Computed values

Compound, Space group, Case, Method, Remark, Result, measured
ScGe2, Cmcm, +1.2% uniaxial strain along [001], LDA, -, lowest zone-center optical phonon frequency (negative if imaginary) 89.74 cm⁻¹, -
tetragonal Na5PS, #123, -, DD-RSH-CAM, -, calculated electronic band gap 1.5 eV, -
tetragonal ScInGa2N4, #82, -, mBEEF, -, volume per atom 13 Å³ per atom, -
theta-Al2O3, C2/m, -, LDA, -, calculated minimum direct band gap 4.938 eV, "Al2O3 (α, R-3c): band gap 8.8 eV (300 K)"
Ag2Au2SnSb, P4mm, -, LDA, -, volume per atom 19 Å³ per atom, -
triclinic Mg3Hf4Zr2, #2, at p = 3 GPa, r²SCAN, without LO-TO splitting, maximum zone-center phonon frequency (no LO-TO splitting) 265 cm⁻¹, -
tetragonal GdVO4, #125, uniaxially strained by -1% along [110], MACE-MPA-0+D3(BJ) (machine-learned potential), without LO-TO splitting, maximum zone-center phonon frequency (no LO-TO splitting) 785 cm⁻¹, unstrained GdVO4 (I41/a): highest zone-centre phonon 830 cm⁻¹ (Raman)
FeSi-type RuSi, -, uniaxially strained by -1% along [110], HSE, -, crystal density 8.389 g/cm³; ⟨d_NN⟩ 2.360 Å; d_min(Si–first shell) 2.355 Å; longest Si–X distance (X = first-shell neighbor) 2.922 Å; average transverse strain 0.269 %, "unstrained RuSi (cubic, T^4, P213): density 8.3 g/cm³"
orthorhombic Ag2HgGeSe2Te2, #42, uniaxially strained by -1.5% along [100], PBEsol+D3(BJ), -, calculated electronic band gap 0.0 eV, -
tetragonal Hf3LiAl2, #123, -, vdW-DF3-opt1, -, E_f -0.1 eV atom⁻¹, -
trigonal Pd3PtAg2S6, #164, at p = 16 GPa, HSE, -, calculated minimum direct band gap 0.788 eV, -
hexagonal NbAl5, #182, -, PET-MAD-S 1.6 (machine-learned potential), -, lowest zone-center optical phonon frequency (negative if imaginary) 123.9 cm⁻¹, -
tetragonal NbSi2C3, #119, -, LDA, -, volume per atom 11 Å³ per atom, -
tetragonal NaH4WNS4, #82, -, PET-MAD-S 1.6+D3(BJ) (machine-learned potential), -, E_f -0.6 eV atom⁻¹, -
rhombohedral ZnAlAsSe, #160, -, HSE, -, calculated electronic band gap 2.4 eV, -
tetragonal Ba2ZrSnO6, #123, -, rigid-ion Morse (force field), -, shear modulus (VRH average) 99.10 GPa; E_VRH 248.2 GPa; elastic stiffness coefficient c11 324.9 GPa; elastic stiffness coefficient c12 88.79 GPa; elastic stiffness coefficient c13 90.36 GPa; elastic stiffness coefficient c33 315.0 GPa, -
monoclinic NiPtPd8Bi2, #12, at p = 3 GPa, LDA, -, DOS within ~0.4 eV of E_F 0.890 states/eV per atom, -
tetragonal Zr2TiC3, #139, -, r2SCAN+rVV10, -, E_f -1.0 eV atom⁻¹, -
orthorhombic CaGa2S2Se2, #66, in the SrGa2S2Se2 lattice, SevenNet-l3i5 (machine-learned potential), -, lowest zone-center optical phonon frequency (negative if imaginary) 33.26 cm⁻¹, -
trigonal HfTiSi2C4, #156, -, r2SCAN+D3(BJ), -, calculated electronic band gap 1.3 eV, -
cubic PdCu4Sn, #216, -, r²SCAN, -, volume per atom 14 Å³ per atom, -
cubic BaFeO3, -, -, BLYP, without LO-TO splitting, maximum zone-center phonon frequency (no LO-TO splitting) 422 cm⁻¹, -
hexagonal AuCoSe2, #194, in the AuCoS2 lattice, GGA-PBEsol, -, DOS within ~0.2 eV of E_F 0.329 states/eV per atom, -
tetragonal MnRh2Al3, #123, under biaxial strain of +3% in the (110) plane, r2SCAN+SOC, -, magnetic moment 0.5 μ_B/atom, -